DFT results

crystal	symmetry	case	theory	remark	result	lab value
Co$_2$AuCu$_3$Sn$_6$	P312, no. 149	under uniaxial strain of +1.2% in the [11$\bar{2}$0] direction	DFT (PBEsol)	-	unit-cell parameter c 5.117 Å; mass density 9.186 g/cm^3; ⟨d$_{NN}$⟩ 2.561 Å; shortest Co–neighbor distance in the first coordination shell 2.558 Å; longest Co–X distance (X = first-shell neighbor) 2.640 Å; mean transverse strain ε$_{trans}$ -0.393 %	-
WMoGeSi$_3$	P4mm, no. 99	-	DFT (PBE)	-	mean density of states in a window of roughly ±0.2 eV centred on E$_F$ 0.118 states/eV per atom	-
SrMg$_2$Bi$_2$	P$\bar{3}$m1, no. 164	-	DFT (PBE)	-	hole conductivity effective mass (directional harmonic mean) 0.082 m_0	-
Pb$_6$Ge$_5$Sn	P3m1, no. 156	-	DFT (PBEsol)	-	atomic volume 27 A^3/atom	-
HfZr$_3$S$_8$	Cmmm, no. 65	-	DFT (r2SCAN)	doubtful: the gap is so narrow that the bands may be crossed or inverted	theoretical smallest valence-to-conduction band gap at the same k-point 0.018 eV	-
VCo$_2$Ge	Fm$\bar{3}$m, no. 225	-	DFT (PBE)	-	mass density 8.309 g/cm^3; ⟨d$_{NN}$⟩ 2.502 Å; lattice constant a 5.779 Å; average distance from the Ge site to its 8 nearest neighbors 2.502 Å	-
YPbPS	P4/mmm, no. 123	+2.4% biaxial strain parallel to (001), zero out-of-plane strain	rVV10	-	mean density of states in a window of roughly ±0.2 eV centred on E$_F$ 0.072 states/eV per atom	-
LiInFe4O8	F-43m	-	DFT (PBEsol)	not the ground state; doubtful	total magnetic moment per atom 1.2 Bohr magnetons per atom	-
V$_2$Ni$_{21}$B$_6$	Fm$\bar{3}$m, no. 225	-	DFT (PBE)	-	lattice constant a 10.43 Å	a = 10.485 Å (Cr23C6 type (tau))
yttrium tantalate	Cmc2$_1$, no. 36	at a pressure of 10 GPa	revTPSS	-	theoretical bandgap 3.8 eV	YTaO4 (phase not stated): optical gap 5.1 eV (undoped, absorption and luminescence spectra)
In$_2$PAs	P$\bar{4}$m2, no. 115	under uniaxial strain of +0.75% in the [001] direction	DFT (PBEsol)	without LO-TO splitting	highest phonon wavenumber at q = 0 (without LO–TO splitting) 293 cm-1	-
dhcp Al	P63/mmc	at 1.5 GPa	DFT (PBEsol)	-	atomic volume 16 A^3/atom	Al (Fm-3m) at ambient pressure: volume 16.41 Å³/atom (diffraction)